Computed values

formula  symmetry  system  theory  remark  result  measured
Ba₂FeO₂F₂  I4/mmm  -  PBEsol+DMFT  -  theoretical band gap Eg 1.85 eV  -
MgHfIrGa  F4̄3m  -  SevenNet-l3i5 (machine-learned potential)  without LO-TO splitting  ω_max(Γ) 252 cm⁻¹  -
MgYPt2  Fm-3m  -  DFT (LDA)  -  volume 17.9 Å³/atom  -
V3Zn6Al2Ga  C2/m  -2.25% biaxial strain in the (001) plane  hybrid DFT (HSE06)  -  theoretical band gap Eg 0.00 eV  -
Zr₂PtSe₃STe₂  Cm  -  rVV10  -  volume 26.0 Å³/atom  -
ZrRhCuSn  F4̄3m  -  MACE-MPA-0 (machine-learned potential)  -  Hill shear modulus 32.07 GPa; Hill-averaged Young's modulus 90.14 GPa; elastic tensor component C11 172.1 GPa; elastic tensor component C12 151.7 GPa; elastic tensor component C44 65.59 GPa; ν_VRH 0.405  -
KRbLaAsSe₄  P2/m  -  DFT (r2SCAN)  -  ΔEf -1.29 eV/atom  -
SnSi₂O₆  Ima2  -  DFT-PBEsol  doubtful: the cell and its end members may not have kept one structure  enthalpy of mixing ΔH_mix from the Ibam end members SiO₂ and SnO₂ 43.34 meV/atom  -
GaIn₂B₂As₅  Cm  -  DFT-PBEsol  -  ΔEf 0.06 eV/atom  -
NaRuF₆  R3̄  (0001) in-plane biaxial strain of +1%  DFT (r2SCAN)  -  maximum local spin moment 1.842 Bohr magnetons; E_strained − E_unstrained 0.089 meV/atom; mean in-plane stress σ∥ (positive = tensile) 0.150 GPa  -
LaSbS2F2  Pmn21  -  rVV10  -  volume 19.8 Å³/atom  -
tetragonal SiS2  I-42d  -1.6% biaxial strain in the (100) plane  DFT (r2SCAN)  -  lattice parameter c 8.555 Å; ρ 2.349 g/cm³; average nearest-neighbor distance 2.130 Å; shortest Si nearest-neighbour distance 2.129 Å; longest Si–neighbour distance in the first coordination sphere 2.134 Å; perpendicular strain ε⊥ along the (100) normal 0.752 %  unstrained SiS2 (I-42d): a = 5.42, c = 8.718 Å (diffraction); unstrained SiS2 (orthorhombic, Ibam): density 2.04 g/cm³
CsRb₂As  Fm3̄m  -  HSE12s  -  elastic tensor component C44 9.99 GPa; ν_VRH 0.312; longitudinal sound velocity vl (polycrystalline) 2.486 km s⁻¹; transverse acoustic velocity vT in polycrystalline form 1.299 km s⁻¹; θD from elastic constants 127.0 K  -
Ti₆GaC  R3̄  -  MACE-MPA-0 (machine-learned potential)  -  elastic tensor component C44 34.48 GPa; ν_VRH 0.346; longitudinal sound velocity vl (polycrystalline) 5.973 km s⁻¹; transverse acoustic velocity vT in polycrystalline form 2.897 km s⁻¹; θD from elastic constants 389.6 K  -
NaSbOCl₄  C2/m  -  HSE06+D3(BJ)  -  me* 0.48 m_e  -
Zn₃S₂Se  I4̄m2  -1.5% equibiaxial strain in (100), other strain components zero  DFT-PBEsol  -  E_strained − E_unstrained 6.357 meV/atom; mean in-plane stress σ∥ (positive = tensile) -2.805 GPa  -
galena (lead sulfide)  -  -  DFT (LDA)  -  highest phonon frequency at q = 0 for the cell used in the calculation 238.1 cm⁻¹  -
Cu₂Ga₂Se₂TeS  C2  -  PET-MAD-S 1.6 (machine-learned potential)  -  ΔEf -0.54 eV/atom  -
Ag₂Cu₃  R3̄m  -  LDA (VWN)  -  theoretical band gap Eg 0.00 eV  -
karelianite (vanadium sesquioxide)  -  -  DFT (r2SCAN)  doubtful: the cell's symmetry or starting geometry may have kept it from a lower structure  minimum optical phonon frequency ω_min at the Γ point (imaginary modes negative) 163.4 cm⁻¹  -
Ca₂MgAl₂Se₆  P1  -  DFT (r2SCAN)  doubtful: the cell and its end members may not have kept one structure  enthalpy of mixing ΔH_mix from the R3 end members Mg₃Al₂Se₆ and Ca₃Al₂Se₆ 27.51 meV/atom  -
hcp strontium  P6₃/mmc  -  DFT (r2SCAN)  -  longitudinal sound velocity vl (polycrystalline) 2.863 km s⁻¹; transverse acoustic velocity vT in polycrystalline form 1.607 km s⁻¹; θD from elastic constants 138.3 K  Sr (Fm-3m): longitudinal speed of sound 2.7 km/s, transverse speed of sound 1520 m/s, Debye temperature 147 K (low temperature)
CsRb₂NbSe₃Te  Cm  +1% axial strain in the [010] direction  hybrid DFT (HSE06)  -  theoretical smallest direct gap 2.626 eV  -
K₂MgH₃F  Immm  3 GPa  DFT (r2SCAN)  -  a-axis length 3.856 Å; cell length b 3.985 Å; lattice parameter c 12.97 Å; ρ 2.075 g/cm³; average nearest-neighbor distance 2.148 Å; shortest F nearest-neighbour distance 1.992 Å  -